Calculated properties

PBE gives Ag2 Ba1 Te4 Ti1 (space group No. 35) (at 4 GPa) a V/N of 29.4 A^3/atom. SCAN gives As3 Ga1 In3 Sb1 (space group No. 6) a V/N of 28.3 A^3/atom. r2SCAN predicts that BaCaSn2O6 (space group P4/mmm) has a V/N of 13.5 A^3/atom. r2SCAN gives beta-Si3N4 (space group P63/m) (-1.6% biaxial strain in the (0001) plane) a V/N of 10.1 A^3/atom. As measured, unstrained Si3N4 (P63/m) has a volume of 10.39 Å³/atom (150 K, diffraction). PBEsol predicts that Ge1 Ni2 Pt2 Si3 (space group No. 6) (at 7.5 GPa) has a V/N of 13.2 A^3/atom. PBE+D3(BJ) gives Mo4S3Se5 (space group Pm) (-1% uniaxial strain along [100]) a V/N of 18.8 A^3/atom. PET-MAD-S 1.6 (machine-learned potential) gives Mo1 Si6 Ta1 Ti1 (space group No. 3) a V/N of 13.7 A^3/atom. PBE gives C6 Ta5 Ti1 (space group No. 65) a V/N of 11.1 A^3/atom. PBEsol gives Hf1 N5 Nb2 Ti2 (space group No. 160) (-1% uniaxial strain along [11-20]) a V/N of 10.2 A^3/atom. TPSS predicts that Hg1 Mg3 S2 Se2 (space group No. 156) has a V/N of 25.8 A^3/atom. PET-MAD-S 1.6 (machine-learned potential) predicts that Cd3ZnS2Se2 (space group Pm) (-1.5% uniaxial strain along [010]) has a V/N of 25.3 A^3/atom. Tersoff (force field) predicts that silicon dicarbide (SiC2) (space group No. 164) has a V/N of 9.4 A^3/atom.